Calculated properties

Crystal  Symmetry  expt.  Method  Volume [Å³ per atom]
CrCuP₂S₆  C2/c, no. 15  CrCuP2S6 (Pc): volume 19.53 Å³/atom (diffraction)  r2SCAN+rVV10  19.1
La24GaTi7O48  Cm  -  HSE06  16.0
Rh₄WZn₃  P4/mmm, no. 123  -  r2SCAN  13.7
CaMgBi  I4/mmm  -  r2SCAN+rVV10  27.9